DFT results

Ca<sub>2</sub>P<sub>2</sub>S<sub>6</sub> (P2<sub>1</sub>/c) | derived from HSE06, and from an estimate of Ce³⁺'s light (PBEsol ΔSCF and a learned potential's force constants, scaled to measurement) | band gap less the estimated energy of Ce³⁺'s emission: 1.57 eV